Computed values

Ni2Li3O2F3 (I4/mmm, No. 139); B3LYP; computed smallest direct gap: 4.52 eV; density ρ: 4.26 g/cc
Li2SiF6 (R3); HSE; computed smallest direct gap: 10.86 eV; density ρ: 2.80 g/cc; energy relative to competing phases: 29 meV/atom; vs observed: Li2SiF6 (hexagonal, P321): density 2.8 g/cm³
InTl3Cl6 (R-3, No. 148); HSEsol; computed smallest direct gap: 4.21 eV; density ρ: 5.01 g/cc; energy relative to competing phases: 15 meV/atom
Hf2BiO3F5 (Cm, No. 8); HSE; computed smallest direct gap: 4.62 eV; density ρ: 9.08 g/cc; energy relative to competing phases: 156 meV/atom
delafossite GaCuO2 (R-3m, No. 166); r²SCAN+rVV10; computed smallest direct gap: 2.22 eV; vs observed: GaCuO2 (Pna21): band gap 1.47 eV (powder, diffuse reflectance absorption edge)
Rb2Mg2AsP (Amm2); HSE; computed smallest direct gap: 1.73 eV
Tl4SnSe3S (Cc); HSE; computed smallest direct gap: 1.92 eV
Lu4O4SeS (C2/c, No. 15); GGA-PBE; computed smallest direct gap: 2.60 eV
ZnZrF6 (Fm-3m); HSE; computed smallest direct gap: 8.69 eV
TaO2Cl (P4/mmm, No. 123); HSE; computed smallest direct gap: 3.94 eV
AlOF (Pmmn, No. 59); HSE; computed smallest direct gap: 7.72 eV
MoPbRa2O6 (I4/m, No. 87); HSE; computed smallest direct gap: 2.36 eV
H2SeO3 (P-1, No. 2); r²SCAN+rVV10; computed smallest direct gap: 4.90 eV
Hf2CuNaSe5 (Cmcm, No. 63); HSE; computed smallest direct gap: 1.26 eV
NaLaS2 (R-3m); HSEsol; computed smallest direct gap: 3.77 eV; density ρ: 3.77 g/cc; energy relative to competing phases: -38 meV/atom
MoNaF6 (C2/m, No. 12); r²SCAN+U; computed smallest direct gap: 1.70 eV
Hg4O2BrF (P-1, No. 2); HSE; computed smallest direct gap: 2.59 eV
tetragonal KHF2; HSE; computed smallest direct gap: 9.40 eV
Ag2AsS2 (C2/m); HSE; computed smallest direct gap: 2.24 eV
NbSeBr2 (C2/m, No. 12); HSE; computed smallest direct gap: 1.71 eV
K3P7 (R3c, No. 161); HSE; computed smallest direct gap: 3.08 eV; density ρ: 1.85 g/cc; energy relative to competing phases: 5 meV/atom
GeAs4Te7 (P-3m1, No. 164); HSE; computed smallest direct gap: 0.50 eV
Hf3GeO8 (Pca2_1, No. 29); HSE; computed smallest direct gap: 6.17 eV; density ρ: 9.41 g/cc; energy relative to competing phases: 51 meV/atom
Mg2Sr2LiAs3 (P6_3/mmc, No. 194); HSE; computed smallest direct gap: 2.14 eV